Computed values

Hf2KO6Sc (No. 38), pressure: 15 GPa | r2SCAN meta-GGA | theoretical E_g: 4.03 eV
BaO6SrTi2 (No. 123), (100) in-plane biaxial strain of -0.75% | DFT (PBEsol) | theoretical E_g: 1.81 eV [measured: Ba0.5Sr0.5TiO3 (alloy, Pm-3m): optical gap 3.96 eV (film)]
AlN6Sc5 (No. 12) | r2SCAN meta-GGA | theoretical E_g: 0.52 eV
O3SrTi (No. 38) | GLLB-SC | theoretical E_g: 4.03 eV [measured: O3SrTi (Pm-3m): band gap 3.2 eV (bulk)]
MoSe3TeW (No. 156) | HSE06 hybrid DFT | theoretical E_g: 1.25 eV
NbSe2, atomically thin sheet, uniaxially strained by +2% along a shortest lattice vector, transverse dimensions unchanged | DFT (PBE) | theoretical E_g: 0.00 eV
S5Se2Sn4Te (No. 8) | rSCAN | theoretical E_g: 0.30 eV
Ge2Sc2Te5 (No. 164) | rev-vdW-DF2 | theoretical E_g: 0.64 eV
GePt6Si2 (No. 174), pressure: 9 GPa | DFT (PBE) | theoretical E_g: 0.00 eV
InIrP (No. 216) | DFT (PBE) | theoretical E_g: 0.00 eV
SnGe2SiO8 (Pmmm), -1% uniaxial strain along [010] | HSE06@PBE | theoretical E_g: 3.04 eV
ScGaO3 (Pnma), +1.5% uniaxial strain along [001], other dimensions held | r2SCANh | theoretical E_g: 5.47 eV
spinel ZnGa2O4 (Fd-3m), +3% uniaxial strain along [111], other dimensions held | HSE06@PBE | theoretical E_g: 3.99 eV
AuNi (P4/mmm) | WC | theoretical E_g: 0.00 eV
Cd2MgSe8Zn5 (No. 156) | HSEsol | theoretical E_g: 1.78 eV
MgO6Zn5 (No. 8), (001) in-plane biaxial strain of -2.25% | DFT (PBE) | theoretical E_g: 1.07 eV
PbCdH4 (P4/mmm), at 8 GPa | WC | theoretical E_g: 0.00 eV
C (No. 227) | GW (G0W0 from PBE) | theoretical E_g: 5.47 eV [measured: band gap 5.47 eV (diamond)]
GaInS2, atomically thin sheet, with the lattice vectors of InGaSe2 | HSE06@PBE | theoretical E_g: 2.01 eV
LuAlO3 (P63/mmc), -1.5% biaxial strain in the (10-10) plane | HSE06@PBE | theoretical E_g: 5.55 eV
LaAuCdCu (F-43m), at 2 GPa | DFT (PBE) | theoretical E_g: 0.00 eV
NaLuS2 (R-3m), +3.6% shear strain between [1-100] and [11-20] | HSE06@PBE | theoretical E_g: 3.31 eV
In6SSe5, atomically thin sheet, biaxial in-plane strain ε = +2% | PBE0@PBE | theoretical E_g: 2.52 eV
cubic O2Zr | DFT-LDA | theoretical E_g: 3.24 eV [measured: band gap 5.8 eV (cubic fluorite, indirect)]